| compound | symmetry | system | lab value | method | remark | result |
|---|---|---|---|---|---|---|
| BiSb3Se6 | Cm | sheet, 1 layer | - | rev-vdW-DF2 | - | computed smallest direct gap 0.965 eV |
| Cs$_{2}$PdCl$_{4}$ (cesium tetrachloropalladate(II)) | P4/mmm | neutral Cl vacancy, 28-atom cell, from the pure elements | - | PBEsol | - | formation energy 2.51 eV |
| (010)-oriented HfMoAs$_{4}$ surface | Cm | 8.4 Å film | - | RPBE | - | work function 4.32 eV |
| NiPd$_{3}$Pt$_{2}$Si$_{3}$ | Amm2 | - | - | r2SCAN | - | volume 13.8 Å³ per atom |
| ordered Hf$_{0.5}$Ti$_{0.5}$N | P4/mmm | - | - | PBE | doubtful: it includes the strain energy of another functional's geometry | formation energy -1.81 eV per atom |
| carobbiite (potassium fluoride) | - | (001)-oriented surface, 5.3 Å film | - | PBEsol | - | mean distance to the nearest neighbour 2.594 Å; distance between the film's outermost nuclei 2.639 Å; shortest distance between two atoms 2.594 Å |
| B$_{6}$P (boron subphosphide) | R$\bar{3}$m | substitutional Si on the P site, 1 in 4 | undoped B6P (rhombohedral, R-3m): band gap = 3.4 eV (298 K, indirect) | PBE | - | computed widest gap near the Fermi level 2.426 eV; computed gap between filled and empty levels 0.000 eV |
| CuInSSe | Cc | - | - | PBE | - | lowest optical phonon at the zone centre (negative if imaginary) 61.45 cm⁻¹ |
| (001)-oriented B19 WIr surface | Pmma | 4.9 Å film | - | PBE | - | work function 5.11 eV |
| Bi4S3Te3 | C2/m | sheet, 2 layers | bulk Bi2Te1.5S1.5 (alloy, R-3m): band gap = 0.2 eV (ARPES at 10-80 K) | HSE06 | - | computed smallest direct gap 0.507 eV |
| (101)-oriented RuNi surface | P4/mmm | 8.5 Å film | - | PBEsol | - | density of states within about 0.2 eV of the Fermi level 1.524 states/eV per atom |
| (100)-oriented KC surface | Immm | 11.7 Å film | - | HSE03 | - | computed band gap 3.59 eV |
| CsNbWO$_{6}$ | Imma | neutral W vacancy, 36-atom cell | undoped CsNbWO6 (alloy, Fd-3m): band gap = 3.5 eV (diffuse reflectance) | PBE0 | - | computed widest gap near the Fermi level 1.994 eV; computed gap between filled and empty levels 1.078 eV; net spin moment of the cell 6 μB; largest spin moment on one atom 0.751 μB |
| (010)-oriented Cd$_{2}$Hg$_{3}$ZnTe$_{6}$ surface | Cm | 20.2 Å film | - | WC | doubtful: it includes the strain energy of another functional's geometry | surface energy 0.25 J/m² |
| wurtzite zinc oxide | P6$_{3}$mc | substitutional Mn on the Zn site, 1 in 18 | - | PBEsol | - | net spin moment of the cell 4.927 μB; largest spin moment on one atom 4.247 μB |
| TiNbAlC | P-6m2 | - | - | PBEsol | - | lattice constant a 3.051 Å; lattice constant c 13.80 Å |
| (11$\bar{2}$0)-oriented rhombohedral BiAlO$_{3}$ surface | R3c | 8.0 Å film | - | optB88-vdW | - | electron affinity 3.81 eV |
| HInO$_{2}$ | Pmn2$_{1}$ | substitutional Zn on the In site, 1 in 8 | - | PBE | - | lattice constant a 3.305 Å; lattice constant b 4.632 Å; lattice constant c 5.345 Å; mean distance from the doped site to its 6 nearest neighbours 2.150 Å; change in volume per atom -1.705 % |
| OsRuFe$_{6}$C$_{8}$ | R3 | - | - | r2SCAN | doubtful: it includes the strain energy of another functional's geometry | energy of mixing from RuFe3C4 and OsFe3C4 in the R3 structure -0.061 meV/atom |
| orthorhombic yttrium orthoaluminate | - | neutral O vacancy (4-fold site), 40-atom cell, from the pure elements | - | PBE | - | formation energy 6.43 eV |
| Mg3Zn4O7 | R3m | neutral Mg vacancy (site 2 of 3), 42-atom cell | - | PBE | - | mean outward shift of the defect site's first shell of neighbours 0.327 Å; largest shift of a host atom 0.331 Å |
| La2Ni2In | P4/mbm | - | - | r2SCAN | - | volume 22.5 Å³ per atom |
| In$_{6}$Al | - | thin film exposing the (100) face, about 12 Å thick | - | r2SCAN | - | work function 3.99 eV |
| ZrN (zirconium nitride) | P6$_{3}$/mmc | (10$\bar{1}$0)-oriented surface, 11.1 Å film | - | PBEsol | - | density of states within about 0.2 eV of the Fermi level 0.382 states/eV per atom |